Within DFT (PBEsol), CoNiSi4 [#123] is found to have an atomic volume of 13 A^3/atom. CuPt-ordered In0.5Al0.5P was studied in DFT (PBE), where its atomic volume equals 24 A^3/atom. In experiments on CaC2 (P-1) at ambient pressure, the volume is 16.32 Å³/atom (diffraction). tetragonal CaC2 (under 15 GPa pressure) was studied in DFT (PBEsol), where its atomic volume equals 13 A^3/atom. When V (Im-3m) is measured, the volume is 13.94 Å³/atom (diffraction). bcc V was studied in DFT (LDA), where its atomic volume equals 13 A^3/atom. Measurements on Y (P63/mmc) at ambient pressure find a volume of 33.79 Å³/atom (diffraction). Within DFT (PBE), hcp Y (under 4 GPa pressure) is found to have an atomic volume of 30 A^3/atom. Within MACE-MPA-0 (machine-learned potential), Ti2InN [#194] is found to have an atomic volume of 15 A^3/atom. Measurements on CsTiBr3 (P63/mmc) find a volume of 32.27 Å³/atom (diffraction). CsTiBr3 [#194] was studied in DFT (PBEsol), where its atomic volume equals 30 A^3/atom. Within DFT (PBEsol), beta-NaN3 (+0.8% biaxial strain parallel to (0001)) is found to have an atomic volume of 15 A^3/atom. As measured, ScB2 (P6/mmm) at ambient pressure has a volume of 10.08 Å³/atom (diffraction). Within DFT (r2SCAN), AlB2-type ScB2 (under 10 GPa pressure) is found to have an atomic volume of 10 A^3/atom. Within MACE-MPA-0 (machine-learned potential), TiNb2N3 [#187] is found to have an atomic volume of 11 A^3/atom. Within PET-OMAD-S (machine-learned potential), LaRu2P2 [#139] is found to have an atomic volume of 17 A^3/atom. Experiment gives CdS (P63mc) a volume of 25.12 Å³/atom (diffraction). wurtzite CdS was studied in r2SCAN+D4, where its atomic volume equals 25 A^3/atom. CaGaO [#129] was studied in DFT (PBEsol), where its atomic volume equals 16 A^3/atom. zincblende GaSb (+1.2% biaxial strain parallel to (001)) was studied in PET-OMAD-S (machine-learned potential), where its atomic volume equals 29 A^3/atom. As measured, unstrained TaC (Fm-3m) has a volume of 11.04 Å³/atom (diffraction). Within DFT (r2SCAN), rocksalt TaC [#225] (+0.8% biaxial strain parallel to (001)) is found to have an atomic volume of 11 A^3/atom. In the lab, LiCoO2 (R-3m) at ambient pressure shows a volume of 8.04 Å³/atom (298 K, diffraction). layered LiCoO2 (under 5 GPa pressure) was studied in DFT (PBEsol), where its atomic volume equals 8 A^3/atom.